Computed values

When Cr2CoB2 [P4/mbm] is calculated with r2SCAN, the atomic volume is 8.9 Å3/atom. We ran r2SCAN+rVV10 on NiB36N36 [C2/m] and found that its shear modulus is 95 GPa and its Young modulus is 233 GPa. We ran r2SCAN+rVV10 on a CsIn2GaSb2Te2(001) slab [I-4m2] and found that its ionization potential is 1.96 eV. We ran r2SCAN+rVV10 on (C6H8ON5)(NO3) [P-1] and found that its heat of formation is -0.30 eV atom⁻¹. When CuIn3V4O16 [P2/m] is calculated with r2SCAN+U, the heat of formation is -2.04 eV atom⁻¹. We ran r2SCAN on Sm2MgSiO6 [P21/c] (remark: 4f moments left out) and found that its magnetization M is 0.00 μ_B/atom. We ran r2SCAN+rVV10 on Rb5Ce2GdS8 [C2/m] (remark: the magnetic order is undecided) and found that its magnetization M is 0.15 μ_B/atom. We ran HSE06 on La6YBiO12 [R-3] and found that its theoretical VBM–CBM gap is 4.15 eV. When HgMnTeO6 [P321] is calculated with r2SCAN+U, the highest magnetic moment on any atom is 2.76 μ_B, the saturation magnetisation μ_0M_s is 0.33 T and the energy advantage of parallel spin alignment over the best alternative arrangement is 7 meV per magnetic atom. We ran r2SCAN+rVV10 on HfI2Cl2 [Cmmm] and found that its heat of formation is -1.50 eV atom⁻¹. When vacancy-ordered double perovskite Cs2HfI6 is calculated with r2SCAN+rVV10, the shear modulus is 8 GPa and the Young modulus is 19 GPa. We ran r2SCAN on Ta4VW2Sn2 [I4/mmm] and found that its bulk modulus B is 138 GPa. We ran r2SCAN on Ga2TaSbO8 [P2/c] and found that its magnetization M is 0.00 μ_B/atom. We ran r2SCAN on Co3NiSi8 [Pm-3m] and found that its theoretical VBM–CBM gap is 0.00 eV. In the lab, Mg2SiO4 (Pnma) shows a volume of 10.37 Å³/atom (295 K, diffraction). When Mg2SiO4 [Cmc2_1] is calculated with r2SCAN, the atomic volume is 8.7 Å3/atom. We ran r2SCAN on a Th8Zn5Ga3Si10(001) slab [Amm2] (remark: on the first side of (001), next to Si and Th) and found that its r2SCAN E_act for H2_ads dissociation is 0.39 eV, its Ea(H2(g) dissociative adsorption, r2SCAN) is 0.27 eV, its r2SCAN energy of H2 fragments coadsorbed on neighboring sites is 0.14 eV and its energy of the H2 dissociation transition state with the r2SCAN functional is 0.27 eV. We ran r2SCAN on Cu2MgSnSe4 [I-4] and found that its heat of formation is -0.61 eV atom⁻¹. When Fe2VAl [Fm-3m] is calculated with r2SCAN, the shear modulus is 164 GPa and the Young modulus is 401 GPa. We ran r2SCAN+rVV10 on HgCl2 [P4_2/mnm] and found that its conduction-band effective mass is 0.35 m₀. We ran r2SCAN+rVV10 on a MgIn3As3Te(001) slab [C2/m] and found that its surface formation energy is 0.34 J m⁻². When a BeCoAlO4(201) slab [Pnma] (no spin) is calculated with r2SCAN (remark: may be polar), the surface formation energy is 2.16 J m⁻². When NaBa4SiS4 [I-4] is calculated with r2SCANh, the theoretical VBM–CBM gap is 2.01 eV. We ran r2SCAN on Ti3ZnC [Pm-3m] and found that its heat of formation is -0.56 eV atom⁻¹. We ran r2SCAN on Na2P [P-6m2] and found that its mass per unit volume is 1.79 g/cm3, its signed distance to the hull of all other phases (positive above) is 62 meV atom⁻¹, its cohesive energy is 2.27 eV atom⁻¹ and its Fermi-level density of states is 0.16 per eV per atom. When a Sr12PbBi5PtSc5O36(1-10) slab [P1] is calculated with r2SCAN (remark: may be polar), the surface formation energy is 1.27 J m⁻². We ran r2SCAN on TlAl7W12O48 [P1] and found that its mass per unit volume is 5.28 g/cm3, its signed distance to the hull of all other phases (positive above) is 22 meV atom⁻¹ and its cohesive energy is 6.30 eV atom⁻¹. We ran r2SCAN on SrPtSi [P2_13] and found that its E_surf for the lowest-energy termination of the most easily formed face is 0.93 J m⁻² and its electron work function for the energetically most favorable surface orientation and termination is 2.46 eV. When Pt5Ag3 [R-3m] is calculated with BEEF-vdW, the atomic volume is 16.7 Å3/atom. We ran r2SCAN on a Co2NbAl(11-22) slab [P6_3/mmc] and found that its surface formation energy is 2.74 J m⁻². In the lab, ZnGeP2 (I-42d) shows a density of 4.17 g/cm³ (chalcopyrite). When chalcopyrite ZnGeP2 [I-42d] is calculated with r2SCAN, the mass per unit volume is 4.17 g/cm3, the signed distance to the hull of all other phases (positive above) is -40 meV atom⁻¹ and the cohesive energy is 3.32 eV atom⁻¹. When hexagonal GeSb4Te7 is calculated with vdW-DF-cx, the atomic volume is 30.8 Å3/atom. When Sc4Hf3S12 [C2/m] is calculated with r2SCAN+rVV10, the bulk modulus B is 42 GPa.